{"compound": "rocksalt indium phosphide", "system": "[111] axis strained by -2.25%, remaining dimensions unchanged", "method": "hybrid DFT (HSE06)", "remark": "without LO-TO splitting", "highest phonon wavenumber at q = 0 (without LO–TO splitting) [1/cm]": 168, "experiment": "InP (F-43m): highest zone-centre phonon = 304 cm⁻¹ (at room temperature, by Raman scattering, on a single crystal)"}
{"compound": "Ba2Ag2SO3", "space_group": "Fmmm, #69", "method": "HSEsol", "mean atomic volume [Å3/atom]": 19}